formula & symmetry & case & method & remark & result & lab value \\
\hline
TbAl$_{4}$ & Imma & - & MACE-MPA-0 (machine-learned potential) & - & volume 19.0 Å³ per atom & - \\
Sb$_{2}$Te$_{3}$ & R$\bar{3}$m & - & PBE+D3(BJ) & - & volume 31.5 Å³ per atom & volume 31.24 Å³/atom (diffraction) \\
Ni$_{3}$Al$_{4}$ & C2/m & - & WC & - & DOS near E$_{F}$ (about ±0.2 eV) 0.494 states/eV per atom & - \\
ScTiO$_{3}$ & R3m & - & MACE-MPA-0 (machine-learned potential) & - & formation energy from the elements -3.01 eV/atom & - \\
Cs4HfGeCl12 & R-3m & - & r²SCAN & - & ε(0) 5.5 & - \\
In2TeS & R-3m & at 1 GPa & WC & - & calculated band gap 0.00 eV & - \\
cubic SrTiO$_{3}$ & Pm$\bar{3}$m & - & PBE & without LO-TO splitting & highest-frequency Γ mode without LO–TO splitting 509 1/cm & highest zone-centre phonon 546 cm⁻¹ (cubic perovskite, earlier experimental reports) \\
ScInAl$_{2}$N$_{4}$ & P3m1 & - & PBE & - & Debye characteristic temperature from elastic data 571.3 K & - \\
wurtzite GaAs & - & - & HSE06 & - & calculated band gap 1.32 eV & GaAs (zincblende, F-43m): band gap 1.43 eV \\
B1 RbBr & - & at 1 GPa & r²SCAN & - & volume 39.1 Å³ per atom & RbBr (Fm-3m) at ambient pressure: volume 40.65 Å³/atom (diffraction) \\
Co2NiSi6 & Immm & - & MACE-MPA-0 (machine-learned potential) & - & formation energy from the elements -0.47 eV/atom & - \\
Cd$_{2}$PCl & R3m & - & PET-OMat-S (machine-learned potential) & - & lowest Γ-point phonon frequency excluding acoustic modes (imaginary reported as negative) 36.14 1/cm & - \\
Mg$_{3}$ZnSi$_{4}$As$_{8}$ & P1 & - & MACE-MPA-0+D3(BJ) (machine-learned potential) & - & bulk modulus B$_{0}$ 70 GPa & - \\
GeS$_2$Zn & R-3m & - & PBEsol & - & formation energy from the elements -0.39 eV/atom & - \\
SnGe & R$\bar{3}$m & -4.5% isotropic strain within the (11$\bar{2}$0) plane & MS2 & - & DOS near E$_{F}$ (about ±0.2 eV) 0.181 states/eV per atom; mean magnitude of the group velocity on the Fermi surface 4.794 10⁵ m/s & - \\
Nb$_{2}$CrSe$_{4}$ & C2/m & +2% uniaxial strain parallel to [100] & PBEsol & doubtful & DOS near E$_{F}$ (about ±0.2 eV) 0.858 states/eV per atom; E(ε) − E(0) 3.162 meV per atom; axial stress under uniaxial loading (tensile positive) 2.883 GPa & - \\
PdAu5Sn2 & Pmm2 & - & RPBE & - & DOS near E$_{F}$ (about ±0.2 eV) 0.292 states/eV per atom & - \\
Al$_{2}$O$_{3}$ & Pna2$_{1}$ & +2% biaxial (001) strain at constant perpendicular cell length & r2SCAN+D3(BJ)-ATM & - & hole effective mass m$_{h}$* harmonically averaged over directions 1.616 m_0; E(ε) − E(0) 12.07 meV per atom; mean in-plane stress σ$_{∥}$ (positive = tensile) 10.40 GPa & - \\
ZnBi$_{2}$PbO$_{6}$ & R3 & - & MACE-MPA-0 (machine-learned potential) & - & volume 14.7 Å³ per atom & - \\
SnHfS4 & Cmmm & - & PBE & doubtful: it includes the strain energy of another functional's geometry & formation energy from the elements -0.84 eV/atom & - \\
SiGe & Pmma & -3% isotropic strain within the (010) plane & Tersoff (force field) & - & lowest Γ-point phonon frequency excluding acoustic modes (imaginary reported as negative) 173.9 1/cm & - \\
rutile RuO$_{2}$ & - & -3.6% biaxial (001) strain at constant perpendicular cell length & PBEsol & - & mean nearest-neighbour distance 1.877 angstrom; shortest bond length from Ru to its first coordination sphere 1.877 angstrom; first-shell Ru bond distance (max.) 1.936 angstrom & - \\
TaNbP2 & Pmm2 & +0.5% uniaxial strain along [100] & LDA & - & calculated band gap 0.00 eV & - \\
molybdomenite (PbSeO$_{3}$) & - & - & rev-vdW-DF2 & - & average electron effective mass 0.50 m_0 & - \\